DFT results

In$_3$Ga$_2$AlP$_6$ [Pm], +6.75% [010]/[100] shear strain / PBEsol+D3 / harmonic average of the effective mass of holes over crystal directions: 0.214 m0
manganese(II) selenide [P6$_3$/mmc] / DFT (LDA) (remark: not the ground state) / stiffness matrix element C11: 106.0 GPa / stiffness matrix element C12: 42.50 GPa / stiffness matrix element C13: 30.74 GPa / stiffness matrix element C33: 86.60 GPa / stiffness matrix element C44: 45.89 GPa / ν (Hill average): 0.228
MnW$_5$ [Cmmm], FM / TM (remark: doubtful: it includes the strain energy of another functional's geometry) / E$_{form}$: 0.09 eV/atom
CsCl-type CuSc / DFT (LDA) (remark: without LO-TO splitting) / highest-frequency Γ mode without LO–TO splitting: 197 cm-1
α-cristobalite SiO2 [P41212] / DFT (LDA) / calculated direct gap E$_g$,dir: 5.426 eV [expt.: SiO2 (P42/mnm): optical gap 8.75 eV (single crystal, 290 K, optical absorption threshold)]
ordered MgS$_{0.25}$Se$_{0.75}$ [Amm2], +3.6% biaxial strain in (001), no Poisson relaxation / DFT (PBEsol) / electron effective mass: 0.20 m0
Cs$_4$IrS$_4$ [C2/m] / HISS (remark: not the ground state) / Voigt–Reuss–Hill shear modulus: 7.93 GPa / E$_{VRH}$: 20.58 GPa / maximum spin magnetic moment on a single atom: 1.576 Bohr magnetons / ν (Hill average): 0.298 / longitudinal sound velocity v$_l$ (polycrystalline): 2.511 km s⁻¹ / transverse elastic wave velocity in the polycrystal: 1.346 km s⁻¹
In$_5$AlAs$_4$Sb$_2$ [Pmm2], +3.6% [010]/[100] shear strain / TM / total energy per atom referenced to zero strain: 1.862 meV per atom / tangential stress: 0.571 GPa
Mg2RhAl [P63/mmc] / DFT (PBEsol) / bulk modulus: 88 GPa
Mg$_4$La$_4$BiAs$_3$O$_2$ [Amm2] / DFT (r2SCAN) / E$_{form}$: -1.61 eV/atom
Sc$_2$Pd$_2$Pb [P4/mbm], (110) plane strained biaxially by -1.5% / DFT (PBEsol) / average volume per atom: 18.7 Å^3/atom
Zr5TiGa2C2 [Amm2] / PBEsol+DMFT / largest paramagnetic-state d-shell local moment at long times: 0.186 Bohr magnetons / largest instantaneous d-shell magnetic moment: 1.575 Bohr magnetons / effective mass enhancement: 1.040
W$_2$Ru$_3$Ni [Cm] / hybrid DFT (HSE06) / calculated band-gap energy: 0.00 eV
plutonium monosilicide [F-43m] / DFT (PBEsol) (remark: not the ground state) / mass per unit volume: 7.131 g cm⁻³ / nearest-neighbor distance averaged over all atoms: 2.740 Å / unit-cell edge length a: 6.329 Å / minimum pair distance r$_{min}$ around Pu sites: 2.740 Å [expt.: PuSi (orthorhombic, B27 (FeB type), Pnma): density 10.15 g/cm³ (calculated from lattice constants, X-ray)]
Co$_3$Zn$_2$B$_2$ [Cmmm], FM / optB88-vdW / electronic density of states near the Fermi level (within about 0.4 eV): 0.766 states/eV per atom / spin polarisation in the vicinity of the Fermi level: -24.84 % / maximum spin magnetic moment on a single atom: 0.658 Bohr magnetons
LaCu$_5$ [F-43m] / vdW-DF-C09 / calculated band-gap energy: 0.00 eV [expt.: LaCu5 (Haucke compound, P6/mmm): band gap 0 eV (a metal, no gap)]
tungsten carbide [Fm-3m] / RPA@r2SCAN / energy relative to the WC-type phase: 460.1 meV per atom
NbVPd$_{10}$ [C2/m] / BEEF-vdW / electronic density of states near the Fermi level (within about 0.4 eV): 0.868 states/eV per atom / spin polarisation in the vicinity of the Fermi level: 23.76 % / maximum spin magnetic moment on a single atom: 1.414 Bohr magnetons
Zn3STe2 [C222], -2.25% biaxial strain in the (001) plane, other dimensions held / hybrid DFT (HSE06) / calculated direct gap E$_g$,dir: 1.360 eV / total energy per atom referenced to zero strain: 11.10 meV per atom / average in-plane normal stress (+ tensile, − compressive): -3.366 GPa
Cr$_4$Co$_8$Sn$_3$Si [R-3m] / DFT (r2SCAN) / electronic density of states near the Fermi level (within about 0.4 eV): 0.568 states/eV per atom / maximum spin magnetic moment on a single atom: 2.497 Bohr magnetons
Au$_3$Ag$_4$ [I4/mmm] / hybrid DFT (HSE06) / E$_{form}$: -0.01 eV/atom
C$_4$H$_5$IN$_2$O [P-1], (010) plane strained biaxially by -3% / HSE06+BSE / binding energy E$_{bind}$ of the lowest momentum-direct exciton: 1.687 eV / optical gap (lowest bright exciton): 3.931 eV / n(589 nm) with excitonic effects: 1.898
CdI2-type vanadium ditelluride, AFM, alternating (0001) planes / rev-vdW-DF2 / unit-cell edge length a: 3.615 Å / cell parameter along the c axis: 6.570 Å / mass per unit volume: 6.835 g cm⁻³ / nearest-neighbor distance averaged over all atoms: 2.695 Å [expt.: VTe2 (CdI2 type, P-3m1): a = 3.689, c = 6.405 Å]
MgSb2O6 [C2/m] / DFT (PBEsol) / electron effective mass: 0.27 m0